VMoTe2Se2 (space group P3m1), (0001) in-plane biaxial strain of +1.5%
functional: r2SCAN+rVV10
density of states within about 0.2 eV of the Fermi energy: 0.146 states/eV per atom
spin polarisation in the vicinity of the Fermi level: 54.87 %
maximum site-projected spin moment: 1.210 Bohr magnetons

PtCo (space group Pm-3m)
functional: PBE
density of states within about 0.2 eV of the Fermi energy: 1.664 states/eV per atom
spin polarisation in the vicinity of the Fermi level: -86.80 %
maximum site-projected spin moment: 1.970 Bohr magnetons
relative energy vs. the P4/mmm polymorph: 175.1 meV/atom
measured: PtCo (P4/mmm): ordered moment 1.7 μB (for Co, on a powder)